According to LDA, tetradymite-type Bi₂Se₂Te (+0.8% uniaxial deformation along [112̄0]) has a cell volume per atom of 29 A^3/atom. Measurements on unstrained Bi2Se2Te (R-3m) find a volume of 29.43 Å³/atom (diffraction).